Calculations on Pa₂Ir₂Sn in No. 127 with DFT (r2SCAN) yield a volume of 21.4 Å³/atom.

With DFT (r2SCAN), we obtain for TlCrO₃ in No. 161 a volume of 11.2 Å³/atom.

With hybrid DFT (HSE06), we obtain for BaYCo₂O₅ in No. 129 a theoretical least direct gap of 2.06 eV, a density of 6.20 g/cm³ and an energy above competing phases of 44 meV/atom.

With r2SCAN+U+rVV10, we obtain for Fe₂O₃ in No. 36 a formation energy of -1.52 eV/atom. Experiment gives Fe2O3 (R-3c) a formation enthalpy of -824.2 kJ/mol.

Calculations on Be₃As₂ in No. 115 with DFT (PBE) yield a net magnetic moment of 0.00 μB/atom.

With r2SCAN+D3, we obtain for BiTeI in No. 62 a net magnetic moment of 0.00 μB/atom.

With DFT (r2SCAN), we obtain for LiH₅TeO₆ in No. 1 a volume of 8.3 Å³/atom.

Calculations on Mg₂VN₃ in No. 63 with DFT (r2SCAN) yield a density of 3.51 g/cm³ and a cohesive energy of 4.87 eV/atom.

With DFT (r2SCAN), we obtain for Lu₂O₂Se in No. 194 a volume of 16.2 Å³/atom.

Calculations on Li3Sb in Fm-3m with DFT (r2SCAN) yield a net magnetic moment of 0.00 μB/atom.

With DD-r2SCANH with spin-orbit coupling, we obtain for La₂MgO₄ in No. 64 an excess of the least direct gap over the band gap by DD-r2SCANH of 0.00 eV.

With LDA against the same mixture, we obtain for LaPtCd₂ in No. 63 (compare: mixture) an energy in LDA above the mixture of its competing phases of -30 meV per atom.

With DFT (r2SCAN), we obtain for Mn₂RhP₂ in No. 115 a formation energy of -0.63 eV/atom.

Calculations on EuSO₄ in No. 164 with DFT (r2SCAN) (remark: the magnetic order is undecided) yield a net magnetic moment of 1.17 μB/atom.

With DFT (PBE), we obtain for hexagonal Mg₂Ni in No. 180 a formation energy of -0.17 eV/atom. In experiments on Mg2Ni (P6222), the formation enthalpy is -0.137 eV per atom (by calorimetry).

Calculations on La₂NI in No. 194 with r2SCAN+rVV10 yield a density of 6.93 g/cm³, a cohesive energy of 5.21 eV/atom and a states at Fermi level of 0.255 per eV per atom.

With hybrid DFT (HSE06), we obtain for Ca₂LuTaO₆ in No. 14 a theoretical band gap of 5.69 eV.

Calculations on AgMgAlF6 in Imma with DFT (r2SCAN) yield a density of 3.64 g/cm³, an energy above competing phases of 20 meV/atom and a cohesive energy of 4.74 eV/atom.

With DFT (r2SCAN), we obtain for YBeB in No. 194 a volume of 14.3 Å³/atom.

Calculations on Cs₃Hg₂Cl₇ in No. 25 with hybrid DFT (HSE06) yield a volume of 33.6 Å³/atom.

Calculations on MgTa₃C₄ in No. 139 with DFT (PBEsol) yield a formation energy of -0.40 eV/atom.

Calculations on Sr₃Ca₅Ni in No. 156 with DFT (r2SCAN) yield a theoretical band gap of 0.00 eV.

With DFT (r2SCAN), we obtain for ScRh4Zn3 in Im-3m a volume of 14.0 Å³/atom.

Calculations on LiCaF₃ in No. 161 with PBE0 yield a formation energy of -3.62 eV/atom.